Simulation summary

r2SCAN predicts that YScMg14 (P4/mmm, No. 123) has a B0 of 42 GPa.

r2SCAN predicts that ZnAlSiN3 (P2_1, No. 4) has a B0 of 213 GPa.

r²SCAN+rVV10 predicts that LiGdHg7Zn7Se8S8 (Cm, No. 8) has a B0 of 59 GPa.

r2SCAN gives Y3Th2Sn3 (P6_3/mcm, No. 193) a B0 of 69 GPa.

r2SCAN gives Ni6As5Te3 (P-3m1, No. 164) a B0 of 45 GPa.

r2SCAN predicts that PbSnO4 (Pbcn, No. 60) has a B0 of 157 GPa.

r2SCAN gives Cu5Sn2S7 (C2, No. 5) a B0 of 78 GPa.

r²SCAN+D4 gives Pr7O8Te2 (I4mm, No. 107) a B0 of 48 GPa.

r²SCAN+U+rVV10 predicts that MgFe2O4 (R-3m, No. 166) has a B0 of 143 GPa. As measured, MgFe2O4 (spinel, Fd-3m) has a bulk modulus of 170.5 GPa (300 K, powder XRD equation of state).

r2SCAN predicts that SrTi2RuSb (P4/nmm, No. 129) has a B0 of 64 GPa.

r²SCAN+U+rVV10 predicts that CaTiF5 (C2/c, No. 15) has a B0 of 77 GPa.

r2SCAN gives Na2SrGeSb2(PO4)6 (C2/c, No. 15) a B0 of 58 GPa.

r2SCAN gives V3B4 (Immm) a B0 of 292 GPa.

r²SCAN+rVV10 gives chalcopyrite GaAlAs2 (I-42d) a B0 of 76 GPa.

r2SCAN predicts that TaW2Pt (P4/nmm, No. 129) has a B0 of 280 GPa.

PBEsol gives Cs2RbCuWTeS4 (P2_1/m, No. 11) a B0 of 12 GPa.